First-principles data

| Compound | Symmetry | System | Theory | Remark | Result | measured |
|---|---|---|---|---|---|---|
| orthorhombic Cs4Au2AsP | #38 | - | DFT (PBEsol) | - | formation energy -0.48 eV/atom | - |
| LaY2ScP4 | Imma | - | PET-OMAD-S (machine-learned potential) | - | volume 22.4 Å³/atom | - |
| scheelite-type ScVO4 | - | -2.4% uniaxial strain along [110] | hybrid DFT (HSE06) | - | theoretical smallest direct gap 3.871 eV; energy relative to the unstrained cell 2.324 meV/atom; uniaxial stress, positive in tension -2.700 GPa | unstrained ScVO4 (I41/amd): optical gap = 3.49 eV (77 K, lowest band of the luminescence excitation spectrum) |
| tetragonal Nb3Cr5C4 (niobium chromium carbide) | #99 | no spin | OFR2 | - | density of states within about 0.4 eV of the Fermi level 0.711 states/eV per atom | - |
| orthorhombic AuZn3 intermetallic | #25 | - | DFT (PBEsol) | - | density of states within about 0.2 eV of the Fermi level 0.225 states/eV per atom; mean Fermi velocity 12.00 10⁵ m/s; shear modulus (Hill average) 40.55 GPa; Young's modulus (Hill average) 109.2 GPa; Poisson's ratio (Hill average) 0.347; longitudinal speed of sound in a polycrystal 3.948 km/s | - |
| hexagonal Mn6ZnSn intermetallic | #187 | on the lattice of Mn6ZnGe | PBEsol+DMFT | - | largest lasting moment of a d shell in the paramagnet 1.336 μB; largest instantaneous moment of a d shell 2.318 μB; mass enhancement of the quasiparticles 3.107 | - |
| γ''-NbNi3 | I4/mmm | - | DFT (PBEsol) | - | volume 11.9 Å³/atom | volume = 12.14 Å³/atom (diffraction) |
| orthorhombic GeS | - | +1.8% shear strain between [100] and [010] | vdW-DF2 | - | mean electron effective mass 0.44 m_e | - |
| Ir3CuZn4 | Cmcm | - | SevenNet-0 (machine-learned potential) | - | shear modulus (Hill average) 35.01 GPa; Young's modulus (Hill average) 98.79 GPa; highest zone-centre vibration of the computed cell 239.8 cm⁻¹; energy relative to the I4/mmm order -9.443 meV/atom; Poisson's ratio (Hill average) 0.411; longitudinal speed of sound in a polycrystal 4.148 km/s | - |
| AgAuIn8 | C222 | - | DFT (r2SCAN) | - | density 8.101 g/cm³; mean distance to the nearest neighbour 2.862 Å; lattice constant a 6.451 Å; lattice constant b 12.04 Å; lattice constant c 6.454 Å; mean distance from the In site to its 4 nearest neighbours 2.980 Å | - |
| monoclinic C12H12S4 | #14 | at 8 GPa | r²SCAN+D3(BJ) | - | volume 7.9 Å³/atom | C12H12S4 (P21/c) at ambient pressure: volume = 10.66 Å³/atom (296 K, diffraction) |
| trigonal NaInTiF6 (sodium indium titanium fluoride) | #149 | - | DFT (r2SCAN) | - | hole mass (harmonic mean over directions) 1.605 m_e | - |
| C2Cl4N3P | Cmcm | -3% uniaxial strain along [001] | HSE06+D3 | - | lattice constant a 7.285 Å; lattice constant b 12.94 Å; lattice constant c 8.504 Å; density 1.979 g/cm³; mean distance to the nearest neighbour 1.552 Å; shortest distance from Cl to its first shell of neighbours 1.719 Å | - |
| cubic Hf4Ru8SnGe3 (hafnium ruthenium tin germanide) | #221 | - | PET-OMat-S (machine-learned potential) | - | volume 15.6 Å³/atom | - |
| rhombohedral Cu2ScAlO4 (copper scandium aluminum oxide) | #166 | - | DFT (r2SCAN) | - | lattice constant a 3.031 Å; lattice constant c 68.54 Å; density 4.805 g/cm³; mean distance to the nearest neighbour 1.889 Å | - |
| rhombohedral Au2In2C3 (gold indium carbide) | #160 | - | PET-MAD-S 1.6 (machine-learned potential) | without LO-TO splitting | highest zone-center phonon frequency 542 cm-1 | - |
| cubic FeIr3 intermetallic | #221 | +2.25% uniaxial strain along [110] | DFT (PBEsol) | - | volume 13.5 Å³/atom | - |
| chalcopyrite CuGaS2 | #122 | -0.75% uniaxial strain along [100] | DFT (r2SCAN) | - | theoretical smallest direct gap 1.266 eV | unstrained CuGaS2 (chalcopyrite, I-42d): band gap = 2.38 eV (298 K) |
| tetragonal TiNi2Ga intermetallic | #123 | - | DFT (PBEsol) | - | elastic constant C13 141.1 GPa; elastic constant C33 240.0 GPa; elastic constant C44 69.13 GPa; Poisson's ratio (Hill average) 0.356; longitudinal speed of sound in a polycrystal 5.604 km/s; transverse speed of sound in a polycrystal 2.648 km/s | - |
| rutile (TiO2) | - | - | HSEsol | - | theoretical band gap 3.25 eV | band gap = 3.0 eV (rutile, direct) |
| orthorhombic Ca8Zn6CdGa intermetallic | #65 | - | DFT (r2SCAN) | - | volume 24.8 Å³/atom | - |
| PtCo2PdNi4 | Pmmm | +0.5% uniaxial strain along [100] | DFT (r2SCAN) | doubtful: the cells may be in different spin or electronic states, so their differences needn't come from the stated change | net magnetic moment 0.97 μB/atom | - |
| cubic Nb3W5 intermetallic | #229 | - | PET-OMat-S (machine-learned potential) | - | bulk modulus 246 GPa | - |
| tetragonal CrRu2Ni9 intermetallic | #123 | - | SevenNet-l3i5 (machine-learned potential) | - | formation energy 0.03 eV/atom | - |
| Sr8SnPbO12 | R-3 | +2% uniaxial strain along [11-20] | hybrid DFT (HSE06) | - | theoretical band gap 3.70 eV | - |
| trigonal RhGe4 (rhodium germanide) | #152 | - | DFT (r2SCAN) | - | volume 17.5 Å³/atom | - |
| tetragonal Ti3Ni2Al intermetallic | #123 | - | DFT (r2SCAN) | - | bulk modulus 144 GPa | - |
| rhombohedral Au3VS3Te | #160 | - | hybrid DFT (HSE06) | - | formation energy -0.32 eV/atom | - |
| rhombohedral InGa6N4As3 | #160 | +1% biaxial strain in the (0001) plane, other dimensions held | hybrid DFT (HSE06) | - | density of states within about 0.4 eV of the Fermi level 0.070 states/eV per atom; energy relative to the unstrained cell 2.476 meV/atom; mean in-plane stress, positive in tension 2.362 GPa | - |
| triclinic C12H11Cl3CoN6 | #2 | at 0.5 GPa | r²SCAN+D3(BJ) | - | lattice constant a 6.551 Å; lattice constant b 9.651 Å; lattice constant c 12.22 Å; density 1.807 g/cm³; mean distance to the nearest neighbour 1.248 Å; shortest distance from Cl to its first shell of neighbours 2.013 Å | C12H11Cl3CoN6 (P-1): a = 6.717, b = 9.674, c = 12.513 Å (single crystal, 100 K, single-crystal X-ray diffraction, on the paper's own axes) |
| orthorhombic BaSi2 | #62 | +2.4% biaxial strain in the (100) plane | MACE-MPA-0+D3(BJ) (machine-learned potential) | - | energy relative to the unstrained cell 7.139 meV/atom; mean in-plane stress, positive in tension 1.629 GPa | - |
| C20H12N4S4 | C2/c | at 3 GPa | PET-OMat-S+D3(BJ) (machine-learned potential) | - | lowest optical phonon at the zone centre (negative if imaginary) 35.81 cm⁻¹ | - |